Crystal & Symmetry & Case & Functional & Remark & Result & measured \\
\hline
Al5P2As2Sb & Imm2, orthorhombic & neutral P vacancy (site 2 of 2), relative to the pure elements, supercell of 30 atoms & r²SCAN & - & defect formation enthalpy ΔHf 4.74 eV & - \\
LiZn2Mn3O8 & R3m, rhombohedral & - & PBEsol & - & magnetic moment 0.57 μB per atom & - \\
CuIn2Al3O8 & P1, triclinic & Ga-on-In substitution (site 2 of 2), 1 of 4 replaced & r²SCAN & doubtful & DOS near EF (about ±0.4 eV) 0.021 states/eV per atom & - \\
MoSeTe & Cm & - & rev-vdW-DF2 & - & V/N 23.1 Å³ per atom & - \\
(11-20) ZrTiN2 surface & R-3m, rhombohedral & film thickness 4.7 Å & MACE-MPA-0 (machine-learned potential) & - & γ_surf 2.59 J/m² & - \\
Ga4Te2SeS & - & two-dimensional crystal & PBE+D3(BJ) & doubtful & CBM depth below vacuum 4.19 eV & - \\
(10-10) 1T-PdTe2 surface & - & film thickness 17.6 Å & PBE & - & work function 4.76 eV & - \\
(010) CdZnSe2 surface & Cm, monoclinic & film thickness 4.1 Å & PBE & - & CBM depth below vacuum 3.49 eV & - \\
MgZnI4 & P2/m, monoclinic & - & r2SCAN+rVV10 & doubtful: it includes the strain energy of another functional's geometry & mixing energy relative to MgI2 and ZnI2 in the P-3m1 structure 5.316 meV atom⁻¹ & - \\
CdCl2 & R-3m & sheet, 5 layers & PBE+D3(BJ) & - & CBM depth below vacuum 4.38 eV & - \\
Na2O & Fm-3m, cubic & - & GW (G₀W₀@PBEsol) & - & calculated band gap 3.69 eV & - \\
MoPBr & - & sheet & HSE06 & - & calculated band gap 0.82 eV & - \\
PdTeSe & P2_1/c, monoclinic & - & r²SCAN & - & DOS near EF (about ±0.4 eV) 0.542 states/eV per atom & - \\
W2Se3S & Cm & sheet, 2 layers & PBE+D3(BJ) & doubtful & CBM depth below vacuum 4.07 eV & - \\
Bi2Sb2SeTe5 & - & neutral Te vacancy (site 3 of 5) in a sheet, periodic cell with 20 atoms & HSE06 & doubtful & net μ_spin per cell 0.000 μ_B & - \\
Ge3Si3N8 & C2, monoclinic & neutral N vacancy (site 3 of 4), relative to the pure elements, supercell of 28 atoms & PET-OMat-S (machine-learned potential) & - & defect formation enthalpy ΔHf 3.65 eV & - \\
(100) In2GaAs3 surface & Imm2, orthorhombic & film thickness 8.4 Å & AM05 & - & calculated smallest valence-to-conduction band gap at the same k-point 1.135 eV & - \\
Zr4GeSb7 & Pm, monoclinic & neutral Sb vacancy (site 7 of 7), relative to the pure elements, supercell of 24 atoms & r²SCAN & - & defect formation enthalpy ΔHf 1.09 eV & - \\
CuAl2-type Ta2Ni & I4/mcm & - & revPBE & - & calculated band gap 0.00 eV & band gap 0 eV (C16, a metal, no gap) \\
(11-20) Nb2C surface & P-3m1, trigonal & film thickness 6.3 Å & PBE & - & mean distance to the closest neighbouring atom 2.111 Å; slab thickness d between the centres of the outermost atoms 4.566 Å; shortest interatomic distance d_min 2.072 Å & - \\
SnPtS2Se2 & P2/m, monoclinic & - & PBE & - & calculated largest energy gap near the Fermi level 0.291 eV; calculated energy separation between the highest filled and lowest empty states 0.291 eV & - \\
GeSi4C & P3m1, trigonal & - & PET-OMat-S (machine-learned potential) & - & compression modulus 93 GPa & - \\
NbS2 & P-3m1, trigonal & two-dimensional crystal, N = 3 layers & vdW-DF & - & work function 5.43 eV & - \\
alpha-quartz SiO2 & P3_221, trigonal & N-on-O substitution, 16.7% N-doped & HSE06 & - & calculated largest energy gap near the Fermi level 3.648 eV; calculated energy separation between the highest filled and lowest empty states 2.802 eV; net μ_spin per cell 1 μ_B; largest single-site spin moment (m_max) 0.582 μ_B & undoped SiO2 (quartz, P3121): band gap 9.0 eV (approximate) \\
(11-20) GaAlP2 surface & P3m1, trigonal & film thickness 9.7 Å & PBE & - & ionization energy 5.62 eV & - \\
TaNbAs4 & Cm, monoclinic & - & PBEsol & - & arithmetic mean of the Voigt and Reuss shear moduli 100.7 GPa; Hill Young's modulus EH 244.7 GPa; Poisson's ratio (Voigt–Reuss–Hill average) 0.215; longitudinal wave speed cL in a polycrystal 5.561 km s⁻¹; transverse wave speed cT in a polycrystalline solid 3.352 km s⁻¹; Debye temperature derived from elastic moduli 423.4 K & - \\
(101) CuO surface & P4_2/mmc, tetragonal & film thickness 7.7 Å & PBE & - & work function 5.39 eV & CuO (C2/c): work function 5.34 eV (photoelectric threshold of semiconductor, surface possibly not fully clean) \\
(111) L12 Fe3Pt surface & Pm-3m, cubic & film thickness 4.3 Å & PBEsol & - & DOS near EF (about ±0.2 eV) 1.271 states/eV per atom; near-EF spin polarization -63.03 %; largest single-site spin moment (m_max) 2.920 μ_B & - \\
(110) MoSi2-type Ti2Zn surface & - & film thickness 10.6 Å & RPBE & doubtful: it includes the strain energy of another functional's geometry & γ_surf 1.99 J/m² & - \\
CdGa2S4 & Ama2, orthorhombic & - & r²SCAN & - & CBM effective mass 0.25 m0 & CdGa2S4 (I-4): electron mass 0.19 m_e (single crystal, in the basal plane, 10 K, analysis of measured exciton spectra) \\
ZrHfCN & R3m, rhombohedral & - & PBEsol & - & DOS near EF (about ±0.4 eV) 0.236 states/eV per atom & - \\
ThPd & Pnma, orthorhombic & Au-on-Pd substitution, 1 of 16 replaced & r²SCAN & - & ΔE_sub 0.15 eV & - \\